Within PET-OMat-S (machine-learned potential), ordered CdTe0.75S0.25 [P-43m, cubic] is found to have an atomic volume of 33.6 Å³ per atom.

Within DFT-LDA, mercury zinc telluride (Hg2ZnTe3) [Imm2, orthorhombic] is found to have an atomic volume of 31.0 Å³ per atom.

Within GGA-PBE, α-Sn is found to have an atomic volume of 36.8 Å³ per atom. Experimentally, it has a volume of 34.19 Å³/atom (diffraction).

zinc-blende CdTe [F-43m, cubic] was studied in MACE-MPA-0 (machine-learned potential), where its atomic volume equals 36.8 Å³ per atom. When it is measured, the volume is 34.01 Å³/atom (diffraction).

Within DFT-LDA, In4Al2B2Sb3As5 [Amm2, orthorhombic] is found to have an atomic volume of 23.9 Å³ per atom.

PbFCl-type BaFCl was studied in GGA-PBE, where its atomic volume equals 24.2 Å³ per atom. In experiments on it, the volume is 23.25 Å³/atom (diffraction).

PbCdHgSn2S5 [I4mm, tetragonal] was studied in r2SCAN+rVV10 (remark: doubtful: the cells may differ in a second way, such as a distortion that only some of them made, so their differences needn't come from the stated change), where its atomic volume equals 23.2 Å³ per atom.

sodium lithium niobium oxide (NaLiNb2O6) [R3, rhombohedral] was studied in PET-OMAD-S (machine-learned potential), where its atomic volume equals 11.4 Å³ per atom.

B20 RuSi was studied in GGA-PBE, where its atomic volume equals 13.3 Å³ per atom.

Sn2GeSi2CN8 [Pm, monoclinic] was studied in DFT-LDA, where its atomic volume equals 11.4 Å³ per atom.

Within GGA-PBE, palladium platinum germanide (Pd5PtGe3) [Amm2, orthorhombic] is found to have an atomic volume of 15.6 Å³ per atom.

Within DFT-LDA, chalcopyrite MgGeAs2 is found to have an atomic volume of 24.0 Å³ per atom.

Within GGA-PBE, TiO2(B) is found to have an atomic volume of 12.2 Å³ per atom. In the lab, TiO2 (P42/mnm) shows a volume of 10.40 Å³/atom (diffraction).

Within PBE+D3(BJ), BiGaO3 [R3c] is found to have an atomic volume of 12.2 Å³ per atom.

Within PET-MAD-S 1.6 (machine-learned potential), hafnium tin carbide (HfSn5C6) [P31m, trigonal] is found to have an atomic volume of 16.1 Å³ per atom.

Within SevenNet-0+D3(BJ) (machine-learned potential), strontium lead titanium oxide (SrPbTi2O6) [Fm-3m, cubic] is found to have an atomic volume of 12.1 Å³ per atom.

BaPtSb3 [Fmm2] was studied in GGA-PBE, where its atomic volume equals 28.6 Å³ per atom.

Within GGA-PBEsol, Sc4AlInN6 [Cm] is found to have an atomic volume of 11.0 Å³ per atom.

Within r²SCAN, Pt [Fm-3m] is found to have an atomic volume of 15.3 Å³ per atom. Measurements on it find a volume of 15.08 Å³/atom (diffraction).

Ga2Al4SbPAs4 [C222, orthorhombic] was studied in GFN1-xTB (tight binding), where its atomic volume equals 22.8 Å³ per atom.

yttrium tantalum oxide (YTaO4) [P2_1, monoclinic] was studied in GGA-PBEsol, where its atomic volume equals 11.7 Å³ per atom. When YTaO4 (P2/c) is measured, the volume is 12.21 Å³/atom (diffraction).

Within RPBE, VO2(R) is found to have an atomic volume of 10.2 Å³ per atom. Experiment gives it a volume of 9.77 Å³/atom (diffraction).

sodium aluminum silicide (NaAlSi) [P4/nmm, tetragonal] was studied in GGA-PBEsol, where its atomic volume equals 20.5 Å³ per atom. When it is measured, the volume is 21.03 Å³/atom (diffraction).

Within PET-OMAD-S (machine-learned potential), the Nb-Mo compound NbMo5 [Cmmm, orthorhombic] is found to have an atomic volume of 15.7 Å³ per atom.